| formula | symmetry | method | volume [A^3/atom] | expt. |
|---|---|---|---|---|
| MoMn2Si | C2/m | HSEsol | 11.5 | - |
| Ag2PdO2 | C2/m | r²SCAN | 13.5 | Ag2PdO2 (Immm): volume 13.56 Å³/atom (diffraction) |